How well do first-principles methods describe TaPt3 (Pmmn)?

Volume. Calculations give 15.44 Å³/atom with OFR2, 15.37 Å³/atom with DFT (PBEsol), 16.07 Å³/atom with EAM (force field), 15.44 Å³/atom with r2SCAN+rVV10, 15.99 Å³/atom with CHGNet 0.3.0 (machine-learned potential), 15.48 Å³/atom with HSE06 hybrid DFT, 15.59 Å³/atom with r2SCAN meta-GGA, 15.92 Å³/atom with DFT (PBE), 15.87 Å³/atom with PET-OMat-S (machine-learned potential) and 15.35 Å³/atom with PET-OMAD-S (machine-learned potential). Experiment gives 15.39 Å³/atom (diffraction).